Calculated properties

| formula | space group | system | method | remark | result | expt. |
|---|---|---|---|---|---|---|
| SnCdS2 | Pmmm | - | r2SCAN+rVV10 | - | volume 21.9 Å³/atom | - |
| SrCoSi | P4/nmm | - | DFT-r2SCAN | - | density 4.225 g/cm³; mean distance to the nearest neighbour 2.556 Å; lattice constant a 3.892 Å; lattice constant c 9.062 Å; mean distance from the Co site to its 4 nearest neighbours 2.244 Å | - |
| GaCoRuTi | F-43m | - | PBEsol+DMFT | - | largest lasting moment of a d shell in the paramagnet 0.058 μB; largest instantaneous moment of a d shell 1.537 μB; mass enhancement of the quasiparticles 1.306 | - |
| Mg$_{3}$Rb$_{2}$GeP$_{4}$ | C222 | - | DFT-r2SCAN | - | calculated band gap 1.20 eV | - |
| Sn$_{2}$Rh | Fm-3m | +2% biaxial strain in the (001) plane, other dimensions held | PET-MAD-S 1.6 (machine-learned potential) | - | energy relative to the unstrained cell 11.14 meV/atom; mean in-plane stress, positive in tension 4.030 GPa | - |
| NaPVO4 | I-4 | on the lattice of NaBVO4 | DFT-r2SCAN | - | mean distance to the nearest neighbour 1.667 Å; mean distance from the P site to its 4 nearest neighbours 1.525 Å | - |
| PdNi$_{2}$O$_{4}$ | Cmmm | - | DFT-r2SCAN | not the ground state | calculated band gap 0.77 eV | - |
| TiSnO$_{3}$ | P2$_{1}$/m | - | DFT-HSE06 | - | calculated band gap 3.18 eV | TiSnO3 (R-3): band gap = 1.82 eV (powder, diffuse reflectance) |
| ZnMgBa$_{6}$O$_{8}$ | R32 | - | r2SCAN+D4 | doubtful | hole mass (harmonic mean over directions) 1.140 m_e | - |
| CsRbBr2F2 | I4mm | at 2 GPa | DFT-r2SCAN | without LO-TO splitting | highest zone-center phonon 297 cm-1 | - |
| AlGaAsSb | Pmm2 | -2.4% biaxial strain in the (001) plane | PBEsol on HSE06 bands + SOC | - | electron mobility at 300 K (mean over directions) 2173 cm²/(V s); electron mobility at 300 K (in the strained plane, on average) 1914 cm²/(V s); electron mobility at 300 K (normal to the strained plane) 2690 cm²/(V s); hole mobility at 300 K (mean over directions) 1150 cm²/(V s); hole mobility at 300 K (in the strained plane, on average) 1321 cm²/(V s); hole mobility at 300 K (normal to the strained plane) 808.6 cm²/(V s) | - |
| PtNi$_{3}$Ti$_{4}$Ge$_{4}$ | P-43m | - | MS2 | doubtful: it includes the strain energy of another functional's geometry | energy of mixing from TiPtGe and TiNiGe in the F-43m structure 20.49 meV/atom | - |
| In3O2 | R-3m | - | DFT-HSE06 | - | density of states within about 0.2 eV of the Fermi level 0.308 states/eV per atom | - |
| Ga$_{2}$TeS$_{4}$ | C2/m | - | r2SCAN+D3(BJ) | - | lowest optical phonon at the zone centre (negative if imaginary) 44.53 cm⁻¹ | - |
| LaBiO2S | I4mm | - | MACE-MPA-0+D3(BJ) (machine-learned potential) | - | lowest optical phonon at the zone centre (negative if imaginary) 66.35 cm⁻¹ | - |
| MoP | I41md | - | PET-OMat-S (machine-learned potential) | - | volume 14.5 Å³/atom | MoP (P-6m2): volume = 14.35 Å³/atom (diffraction) |
| Cu5InSb | P4/mmm | - | PET-OMat-S (machine-learned potential) | - | volume 15.9 Å³/atom | - |
| Pt$_{2}$Hf$_{3}$SSe$_{9}$ | P3m1 | +1% uniaxial strain along [1-100], other dimensions held | RS-DDH+SOC | - | calculated smallest direct gap 1.382 eV | - |
| CaF2-type cobalt disilicide | - | -1% biaxial strain in the (001) plane | OFR2 | - | density of states within about 0.2 eV of the Fermi level 0.339 states/eV per atom; mean Fermi velocity 7.475 10⁵ m/s; energy relative to the unstrained cell 1.837 meV/atom; mean in-plane stress, positive in tension -2.260 GPa | - |
| sulfur dioxide | P2$_{1}$ | at 1.5 GPa | CHGNet 0.3.0+D3(BJ) (machine-learned potential) | doubtful: it relaxed to a cell whose proportions differ from the given one's by over 8%; without LO-TO splitting | highest zone-center phonon 1180 cm-1 | SO2 (Aea2) at ambient pressure: highest zone-centre phonon = 1322 cm⁻¹ (infrared absorption) |
| NiRhMo$_{6}$ | Pm-3 | - | DFT-PBEsol | - | calculated band gap 0.00 eV | - |
| Ga$_{2}$OsTi | F-43m | - | DFT (LDA) | - | density of states within about 0.2 eV of the Fermi level 0.205 states/eV per atom; mean Fermi velocity 2.778 10⁵ m/s | - |
| In2GeO | I-42d | - | DFT-HSE06 | - | elastic constant C33 105.6 GPa; elastic constant C44 33.79 GPa; Poisson's ratio (Hill average) 0.370 | - |
| AgSb | Fm-3m | - | DFT-HSE06 | - | calculated band gap 0.00 eV | - |
| Zn6SeSTe4 | I222, orthorhombic | - | DFT-HSE06 | - | calculated band gap 1.20 eV | - |
| AlHf$_{2}$Si$_{2}$ | Immm | - | SG4 | - | lowest optical phonon at the zone centre (negative if imaginary) 93.33 cm⁻¹ | - |
| SnCa$_{2}$F$_{8}$ | C2/m | - | r2SCAN+D3(BJ)-ATM | - | volume 13.7 Å³/atom | - |
| GaAl$_{3}$Ti$_{2}$Lu | Fmm2 | - | DFT-PBEsol | - | calculated band gap 0.00 eV | - |
| MoNbGe$_{2}$ | P3m1 | - | PET-OMat-S (machine-learned potential) | - | lowest optical phonon at the zone centre (negative if imaginary) 83.25 cm⁻¹ | - |
| Ag$_{2}$Ca$_{3}$Si | P4/mmm | - | DFT-r2SCAN | - | density of states within about 0.2 eV of the Fermi level 0.460 states/eV per atom; Drude plasma energy (mean over directions) 5.449 eV; Drude plasma energy (in the basal plane) 6.081 eV; Drude plasma energy (along c) 3.890 eV; resistivity times mean free path, ρλ (mean over directions) 13.27 10⁻¹⁶ Ω m²; resistivity times mean free path, ρλ (in the basal plane) 10.37 10⁻¹⁶ Ω m² | - |
| Sb$_{8}$Te$_{11}$S | Pm | - | rVV10 | - | formation energy -0.09 eV/atom | - |
| tetragonal YTiHfIr2 | I-4m2 | fixed YTiNbIr2 cell | DFT (LDA) | - | density of states within about 0.2 eV of the Fermi level 0.819 states/eV per atom | - |